Calculated properties

rVV10 gives Sb2AsS2 [C2/m] (+3% biaxial strain in the (100) plane) an E_strained − E_unstrained of 9.853 meV/atom and a mean in-plane stress σ∥ (positive = tensile) of 1.984 GPa. r2SCAN+SOC gives Lu3Rh2Pt [P4/mmm] an average volume per atom of 18.9 Å^3/atom. rVV10 gives C₄S₆ [P2₁/c] an average volume per atom of 19.1 Å^3/atom. In experiments on it, the volume is 19.03 Å³/atom (293 K, diffraction). SevenNet-0 (machine-learned potential) predicts that Ag₂CoGeSe₄ [Pmn2₁] (remark: not the ground state) has a K0 of 40 GPa. DFT (r2SCAN) gives 2H-BaNiO₃ a calculated electronic band gap of 1.66 eV. PET-OMat-S (machine-learned potential) predicts that AuPd₅Sn₆ [P-3m1] has an isotropic shear modulus μ (Hill approximation) of 20.73 GPa, a Young's modulus (Voigt–Reuss–Hill average) of 57.94 GPa, a c11 of 104.0 GPa, a c12 of 84.89 GPa, a c13 of 87.11 GPa and a c33 of 129.6 GPa. MACE-MPA-0 (machine-learned potential) predicts that FeCo₄Pt [F-43m] (in the NbCo₄Pt lattice) has a K0 of 185 GPa. DFT-PBEsol predicts that Eu₂AgAuAs₂ [P-6m2] (+2% uniaxial deformation along [1-100]) has a N(E) within ~0.2 eV of EF of 1.415 states/eV per atom, a spin polarization ratio near the Fermi energy of 96.51 %, a maximum local spin moment of 6.574 Bohr magnetons, an E_strained − E_unstrained of 2.856 meV/atom and a tension-positive uniaxial stress of 2.093 GPa. DFT (LDA) gives C₁₈H₁₄O₂S₂ [P-1] (remark: doubtful: it includes the strain energy of another functional's geometry) a heat of formation of -0.06 eV/atom. hybrid DFT (HSE06) predicts that Sc₃Au₂Zn₂Sn₂ [Cm] has a heat of formation of -0.62 eV/atom. DFT (r2SCAN) predicts that RaSrSTe [R3m] has a CBM effective mass of 0.42 m0. DFT (r2SCAN) gives WAsS₅ [C2/c] an average volume per atom of 22.6 Å^3/atom. hybrid DFT (HSE06) predicts that BaHfAsPO8 [Cm] (+0.8% biaxial strain in the (100) plane) has an average volume per atom of 15.7 Å^3/atom. DFT (r2SCAN) gives Pt3Co4Ge4 [P3m1] a magnetization M of 0.37 μ_B/atom. DFT-PBEsol gives GaAlP₂ [Pmm2] a heat of formation of -0.49 eV/atom. DFT-PBEsol gives L10 NiFe [P4/mmm] an average volume per atom of 10.8 Å^3/atom. When NiFe (P4/mmm) is measured, the volume is 11.49 Å³/atom (diffraction). HSE06+D3(BJ) predicts that KrF₃ [P2₁/c] (remark: doubtful: it includes the strain energy of another functional's geometry) has a heat of formation of 0.13 eV/atom. DFT-PBEsol predicts that a nanosheet of Sb₄S₃Se₃ (strained +1% along both in-plane axes) has a CBM effective mass of 0.15 m0. optPBE-vdW gives W₂Cu [P6₃/mmc] (in the V₂Cu lattice) a N(E) within ~0.2 eV of EF of 0.512 states/eV per atom. MACE-MPA-0 (machine-learned potential) predicts that Ba₄Pd [Pm-3m] has an isotropic shear modulus μ (Hill approximation) of 6.90 GPa, a Young's modulus (Voigt–Reuss–Hill average) of 17.98 GPa, a c11 of 27.45 GPa, a c12 of 9.09 GPa, a c44 of 5.69 GPa and a Poisson's ratio (Hill) of 0.303. hybrid DFT (HSE06) gives Cd₂Sn₂HgTe₅ [P-1] (P-1 ordering, 56% unlike pairs) (remark: doubtful: it includes the strain energy of another functional's geometry) a heat of formation of -0.28 eV/atom. rev-vdW-DF2 predicts that Ta₂WMoSe₈ [P-6m2] has an average volume per atom of 21.3 Å^3/atom. r2SCAN+SOC gives SrMnSb₂ [P4/nmm] a maximum local spin moment of 4.115 Bohr magnetons and a largest orbital moment magnitude on any atom of 0.025 Bohr magnetons. Experiment gives SrMnSb2 (orthorhombic Pnma) an ordered moment of 3.8 μB (for Mn, neutron diffraction). WC gives B2 CoFe [Pm-3m] (+1.6% uniaxial strain along [001]) a magnetization M of 2.22 μ_B/atom. In experiments on unstrained CoFe (ordered CsCl type, Pm-3m), the saturation moment per atom is 2.5 μB (298 K, atomically ordered, approximate value).